Pd (Fm-3m) / r²SCAN / V/N: 15.1 A^3/atom [observed: volume 14.75 Å³/atom (diffraction)]
ordered Mg0.5Zn0.5S0.75Se0.25 (Amm2), -2% biaxial strain in the (100) plane / optB88-vdW / V/N: 22.4 A^3/atom
GaS (R-3m), +1.2% biaxial strain in the (0001) plane / PBE+D3(BJ) / V/N: 22.2 A^3/atom [observed: unstrained GaS (P63/mmc): volume 21.57 Å³/atom (diffraction)]
cubic perovskite YAlO3 (Pm-3m) / GGA-PBEsol / V/N: 9.9 A^3/atom [observed: YAlO3 (P63/mmc): volume 12.34 Å³/atom (diffraction)]
palladium disulfide (Pbca), -3% uniaxial strain along [001] / PBE+D3(BJ) / V/N: 17.8 A^3/atom [observed: unstrained PdS2 (Pbca): volume 18.99 Å³/atom (diffraction)]
LiGaMo2O8 (P-1), -1.2% biaxial strain in the (010) plane / PET-MAD-S 1.6 (machine-learned potential) / V/N: 12.8 A^3/atom [observed: unstrained LiGaMo2O8 (P-1): volume 12.93 Å³/atom (293 K, diffraction)]
tungsten disulfide (P63/mmc) / vdW-DF-cx / V/N: 17.7 A^3/atom [observed: volume 17.68 Å³/atom (diffraction)]
weberite-type Gd3NbO7 (C2221) / PBE+U / V/N: 14.3 A^3/atom
NiAs-type aluminum arsenide / GGA-PBEsol / V/N: 18.1 A^3/atom [observed: AlAs (F-43m): volume 22.67 Å³/atom (diffraction)]
DyNiSb (F-43m) / LDA / V/N: 19.9 A^3/atom [observed: volume 20.92 Å³/atom (diffraction)]
MoVS2Se2 (P-6m2), +1.5% biaxial strain in the (0001) plane / PBE+D3(BJ) / V/N: 18.4 A^3/atom
ordered Mg0.5Zn0.5O (R-3m) / MACE-MPA-0 (machine-learned potential) / V/N: 9.9 A^3/atom
hafnium tetrabromide (P-43m) / LDA / V/N: 32.9 A^3/atom
ordered Ge0.5Sn0.5O (P21/m) / GGA-PBEsol / V/N: 15.6 A^3/atom
alpha-SnO (P4/nmm) / rev-vdW-DF2 / V/N: 17.9 A^3/atom [observed: volume 17.46 Å³/atom (diffraction)]
Ti8C5 (R-3m), at 12 GPa / GFN1-xTB (tight binding) / V/N: 11.3 A^3/atom
Fe3Si (Pm-3m) / GGA-PBE / V/N: 11.4 A^3/atom [observed: Fe3Si (Fm-3m): volume 11.34 Å³/atom (diffraction)]
Mg2Cr3FeO8 (C2/m) / PBE+U / V/N: 10.9 A^3/atom
PbBi (P4/mmm) / rSCAN / V/N: 31.8 A^3/atom
thiospinel CuV2S4, at 4.5 GPa / GGA-PBEsol / V/N: 15.5 A^3/atom
ordered Mg0.5Zn0.5TiO3 (R3), +0.5% biaxial strain in the (0001) plane / GGA-PBE / V/N: 10.7 A^3/atom
Al2PAs (R3m), +1.2% biaxial strain in the (0001) plane / WC / V/N: 22.1 A^3/atom
HfSi4CGe4 (R3m) / GGA-PBE / V/N: 19.8 A^3/atom
KCo2In9 (P6/mmm), at 2 GPa / PET-MAD-S 1.6 (machine-learned potential) / V/N: 22.6 A^3/atom [observed: KCo2In9 (P6/mmm) at ambient pressure: volume 23.63 Å³/atom (293 K, diffraction)]